PBE gives the (010) face of monoclinic ordered Si<sub>0.5</sub>Ge<sub>0.5</sub> (Cm) (film thickness: 7.9 Å, termination: H) a calculated smallest direct gap of 1.174 eV.
HSE06@PBE gives rhombohedral ordered Ge<sub>0.75</sub>Si<sub>0.25</sub> (R3m) a calculated smallest direct gap of 1.077 eV.
LDA gives the (100) face of monoclinic ordered Si<sub>1.5</sub>Ge<sub>0.5</sub>C (C2) (film 15.2 angstroms in thickness) (remark: doubtful: the gap is so narrow that the bands may be crossed or inverted) a calculated smallest direct gap of 0.084 eV.
r2SCAN+rVV10 gives a (11-20)-cut slab of thallium bismuth telluride TlBiTe<sub>2</sub> (ca. 11 Å thick, outermost bismuth exchanged for antimony) (remark: doubtful: the gap is so narrow that the bands may be crossed or inverted) a calculated smallest direct gap of 0.357 eV.
LDA gives a nanosheet of monoclinic ordered W<sub>0.5</sub>Mo<sub>0.5</sub>S<sub>2</sub> (Pm) (2 monolayers) a calculated smallest direct gap of 1.700 eV. Experimentally, bulk W0.5Mo0.5S2 (alloy, P63/mmc) has a smallest direct gap of 1.92 eV (80 K, reflectance).
PBEsol predicts that the (110) face of antifluorite K<sub>2</sub>O (Fm-3m) (film 4.5 angstroms in thickness) has a calculated smallest direct gap of 1.031 eV.
HSE06@PBE gives the (100) face of orthorhombic In<sub>2</sub>GaP<sub>2</sub>As (Imm2) (film 4.2 angstroms in thickness) a calculated smallest direct gap of 2.510 eV.
LDA predicts that a sheet of α-SnO (P4/nmm) (1 layer) has a calculated smallest direct gap of 3.265 eV. As measured, bulk SnO (P4/nmm) has a smallest direct gap of 2.27 eV.